Computed values

At the GGA-PBEsol level, CTiW (R3m) shows an atomic volume of 12.4 Å³/atom.
According to TPSS, AuLi2Sn (F-43m) (pressure: 16 GPa) has an atomic volume of 14.5 Å³/atom. Experimentally, AuLi2Sn (F-43m) at ambient pressure has a volume of 16.68 Å³/atom (diffraction).
According to GGA-PBE, ordered CdTe0.5S0.5 (P-4m2) has an atomic volume of 30.6 Å³/atom.
According to MACE-MPA-0 (machine-learned potential), SeZn (P63/mmc) has an atomic volume of 19.4 Å³/atom. Measurements on SeZn (F-43m) find a volume of 22.76 Å³/atom (diffraction).
At the GGA-PBEsol level, ω-Zr (P6/mmm) shows an atomic volume of 22.2 Å³/atom. Measurements on Zr (Im-3m) find a volume of 23.72 Å³/atom (diffraction).
According to GGA-PBEsol, AlGa2Zr (Fm-3m) has an atomic volume of 17.6 Å³/atom.
At the DFT-LDA level, alpha-Sn (under biaxial strain of -3% in the (001) plane) shows an atomic volume of 33.3 Å³/atom. In experiments on unstrained Sn (Fd-3m), the volume is 34.19 Å³/atom (diffraction).
At the GGA-PBEsol level, BCo (Pm-3m) shows an atomic volume of 7.4 Å³/atom. In experiments on BCo (Pnma), the volume is 7.86 Å³/atom (diffraction).
At the r²SCAN+rVV10 level, K (Im-3m) shows an atomic volume of 74.4 Å³/atom. In experiments on it, the volume is 75.62 Å³/atom (diffraction).
At the r²SCAN level, hcp Mg shows an atomic volume of 22.4 Å³/atom. Experimentally, it has a volume of 23.79 Å³/atom (diffraction).
According to r²SCAN, AgCuS (Cmcm) has an atomic volume of 18.3 Å³/atom. In the lab, it shows a volume of 18.00 Å³/atom (diffraction).
According to DFT-LDA, VZn3 (Pm-3m) has an atomic volume of 12.8 Å³/atom. As measured, VZn3 (Pm-3m) has a volume of 14.24 Å³/atom (diffraction).
At the GGA-PBEsol level, CdTi2 (I4/mmm) (under biaxial strain of +1.6% in the (001) plane) shows an atomic volume of 17.9 Å³/atom. Measurements on unstrained CdTi2 (I4/mmm) find a volume of 18.36 Å³/atom (diffraction).
At the rSCAN level, GaYN2 (P-4m2) shows an atomic volume of 14.7 Å³/atom.
According to r²SCAN, Cu (Fm-3m) (under biaxial strain of +1.5% in the (001) plane) has an atomic volume of 11.5 Å³/atom. Experiment gives unstrained Cu (Fm-3m) a volume of 11.49 Å³/atom (180 K, diffraction).
According to GGA-PBE, AlB2-type ScB2 (P6/mmm) has an atomic volume of 10.1 Å³/atom. In the lab, ScB2 (P6/mmm) shows a volume of 10.08 Å³/atom (diffraction).
At the GGA-PBEsol level, HfN2Ta (P-6m2) shows an atomic volume of 10.9 Å³/atom.
According to GGA-PBEsol, GaPd2Sc (Fm-3m) has an atomic volume of 15.6 Å³/atom. In the lab, it shows a volume of 15.97 Å³/atom (diffraction).
At the SevenNet-0 (machine-learned potential) level, GeMgP2 (R-3m) shows an atomic volume of 17.5 Å³/atom.
At the PET-MAD-S 1.6 (machine-learned potential) level, AlB2-type B2Zr shows an atomic volume of 10.3 Å³/atom. Experimentally, it has a volume of 10.18 Å³/atom (diffraction).
According to GGA-PBEsol, C15 Ir2Y (Fd-3m) has an atomic volume of 17.5 Å³/atom. Experiment gives Ir2Y (Fd-3m) a volume of 17.58 Å³/atom (diffraction).
According to GGA-PBEsol, D022 Al3Ta has an atomic volume of 15.6 Å³/atom. As measured, it has a volume of 15.75 Å³/atom (293 K, diffraction).
At the SevenNet-0 (machine-learned potential) level, wurtzite Si0.5Ge0.5 (under biaxial strain of -1.6% in the (0001) plane) shows an atomic volume of 21.6 Å³/atom.
According to PET-OMat-S+D3(BJ) (machine-learned potential), rock salt BaTe (Fm-3m) has an atomic volume of 42.8 Å³/atom. As measured, BaTe (Fm-3m) has a volume of 42.62 Å³/atom (diffraction).